Simulation summary

(100) Pd7InSb2 surface (space group I4/mmm, tetragonal), 8.0 Å slab; optB88-vdW; work function Φ 4.6 eV
Hf2TlC MAX phase, sulfur replacing carbon (S_{C}), doped with 12.5% sulfur; LDA; density of states within about 0.4 eV of the Fermi energy 0.302 states/eV per atom
VMoRu (space group P4/nmm, tetragonal); BEEF-vdW; density of states within about 0.2 eV of the Fermi energy 0.751 states/eV per atom
(10-10) Mg3Y3CuSi2 surface (space group P-62m, hexagonal), 18.5 Å slab; HSE06; work function Φ 3.0 eV
Sc2N, (001) film, about 7 Å thick; LDA; work function Φ 3.1 eV
C-type lutetium pyrosilicate, rhodium replacing silicon (Rh_{Si}), 1 out of 6; HSE03; calculated width of the largest electronic gap close to EF 2.309 eV; calculated ε(lowest unoccupied) − ε(highest occupied) 2.309 eV; cell spin magnetic moment 1 μB; largest single-site spin moment (m_max) 0.518 μB [observed: undoped Lu2Si2O7 (C2/m): optical gap 7.15 eV (10 K, exciton peak in synchrotron VUV luminescence excitation)]
Ca4Mg5Sc (space group P4/mmm, tetragonal); MACE-MPA-0 (machine-learned potential); minimum optical phonon frequency ω_min at the Γ point (imaginary modes negative) 60.19 cm^-1
GaAl4N2P3 (space group I-4m2), (100) surface, 7.2 Å film; PBEsol; surface energy γ 0.9 J m-2